[DFT-PBEsol] SrNb2O6 (strontium metaniobate) (No. 162): calculated band gap = 3.8 eV; vs measured: SrNb2O6 (P21/c): band gap = 4.18 eV (powder, UV-vis diffuse reflectance absorption edge)